| Compound | Space group | Case | Theory | Result | measured |
|---|---|---|---|---|---|
| ZrMnCu<sub>2</sub>Se<sub>4</sub> | Fmm2 | - | PET-OMat-S+D3(BJ) (machine-learned potential) | cell volume per atom 22.9 Å³/atom | - |
| fct iron platinum | - | at 6 GPa | OFR2 | density of states N(E) averaged over approximately E<sub>F</sub> ± 0.2 eV 0.586 states/eV per atom; mean magnitude of the group velocity on the Fermi surface 5.578 10⁵ m/s; spin polarisation of the electronic states near the Fermi level -36.69 %; largest atomic spin magnetic moment 2.918 μB | FePt (P4/mmm): ordered moment = 2.8 μB (for Fe, by neutron diffraction, on a bulk sample) |
| SnY | Cmcm | - | LDA | cell volume per atom 25.7 Å³/atom | - |
| Zn<sub>2</sub>Pd<sub>3</sub>Hf | P4/mmm | - | r²SCAN+D3(BJ) | density of states N(E) averaged over approximately E<sub>F</sub> ± 0.4 eV 0.399 states/eV per atom | - |